Computed values

| Crystal | Space group | Case | Functional | Remark | Result | experiment |
|---|---|---|---|---|---|---|
| cubic BTO | Pm-3m | biaxial ε∥ = -2.4%, (001) plane | r²SCAN | - | computed lowest direct bandgap 2.300 eV | unstrained BaTiO3 (Pm-3m): band gap 3.41 eV (thermal gap from high-temperature equilibrium conductivity (above 600 C), conductivity minimum vs PO2) |
| Hf5ZrZn2O2 | Amm2 | at 16 gigapascals | r²SCAN | - | d_max from Zr to its first coordination shell 2.224 angstrom; volume strain εV -8.177 % | - |
| Mg3Pt4Ga | P4/mmm | - | GGA-PBEsol | - | D_calc 12.62 g/cm^3; average nearest-neighbor distance ⟨dNN⟩ 2.690 angstrom; length of lattice vector a 2.927 angstrom; unit cell dimension c 14.18 angstrom; first-shell ⟨d⟩ at the Pt site 2.829 angstrom | - |
| AuGe4P2 | C2/m | - | r²SCAN | - | heat of formation 0.10 eV/atom | - |
| Hf2WV2Se10 | P-3m1 | - | r2SCAN+rVV10 | - | heat of formation -0.97 eV/atom | - |
| ZnBiNO | P4/nmm | at 12 gigapascals | r2SCAN-L | - | atomic volume 12.7 Å³/atom | - |
| Cu6CoNi | P-6m2 | - | DFT-LDA | doubtful: it includes the strain energy of another functional's geometry | heat of formation 0.06 eV/atom | - |
| skippenite (Bi2Se2Te) | - | biaxial ε∥ = +1.5%, (11-20) plane | mTASK | - | computed lowest direct bandgap 1.765 eV | unstrained Bi2Se2Te (alloy, R-3m): band gap 0.25 eV (ARPES at 10-80 K) |
| Tl2CdGeO4 | I-4 | - | GGA-PBEsol | - | computed band gap Eg 1.90 eV | - |
| La2Li3AlGe4 | P-4m2 | - | r²SCAN | - | atomic volume 19.4 Å³/atom | - |
| SnSe3 | P4/nmm | - | HSE | - | electronic density of states near the Fermi level (within about 0.2 eV) 0.309 states/eV per atom; Voigt–Reuss–Hill shear modulus 18.95 GPa; Young's modulus (Voigt–Reuss–Hill average) 48.01 GPa; second-order elastic constant C11 134.4 GPa; second-order elastic constant C12 71.07 GPa; second-order elastic constant C13 7.77 GPa | - |
| YPtSiGe | Cmcm | - | r²SCAN | - | atomic volume 18.8 Å³/atom | - |
| Cs2KYBr6 | Fm-3m | biaxial ε∥ = +2.4%, (001) plane | r2SCAN-L | doubtful | average electron effective mass 1.69 m₀ | - |
| Ni2Cu4Al9 | P-3m1 | - | LAK | - | electronic density of states near the Fermi level (within about 0.4 eV) 0.214 states/eV per atom | - |
| In3Ga2Sb5 | I-4m2 | +4.5% shear strain between [110] and [001] | GGA-PBEsol | - | computed band gap Eg 0.00 eV | - |
| Sr2BiNbO6 | C2/m | - | mBJ | - | computed band gap Eg 2.56 eV | - |
| CaMgSb | I4/mmm | -1% uniaxial strain parallel to [001] | BEEF-vdW | - | atomic volume 27.2 Å³/atom | - |
| Rb3RhH6 | Fm-3m | at 3 gigapascals | HSEsol | - | computed lowest direct bandgap 4.699 eV; median optical transition energy 8.888 eV | - |
| In5GaAs3Sb3 | Pmm2 | - | r²SCAN | - | atomic volume 30.8 Å³/atom | - |
| Tl4WO5 | I4 | - | SevenNet-l3i5 (machine-learned potential) | doubtful | second-order elastic constant C44 15.64 GPa; Voigt-Reuss-Hill Poisson ratio ν_VRH 0.247; polycrystalline longitudinal sound velocity 2.345 km/s; polycrystalline shear wave velocity 1.360 km/s; θD^el 167.1 K | - |
| dizirconium silicide | I4/mcm | +0.75% uniaxial strain parallel to [001] | MACE-MPA-0 (machine-learned potential) | - | atomic volume 19.4 Å³/atom | unstrained Zr2Si (I4/mcm): volume 19.29 Å³/atom (diffraction) |
| Y6FeAs2 | P-62m | - | GGA-PBEsol | - | Voigt–Reuss–Hill shear modulus 35.81 GPa; Young's modulus (Voigt–Reuss–Hill average) 90.67 GPa; second-order elastic constant C11 107.3 GPa; second-order elastic constant C12 53.16 GPa; second-order elastic constant C13 41.42 GPa; second-order elastic constant C33 97.00 GPa | - |
| In2GaBP4 | I-42m | constrained to the In2GaBAs4 lattice | GGA-PBEsol | - | computed lowest direct bandgap 0.276 eV | - |
| C2H4O2SSe | Pc | -1% uniaxial strain parallel to [010] | rVV10 | - | average electron effective mass 1.00 m₀ | - |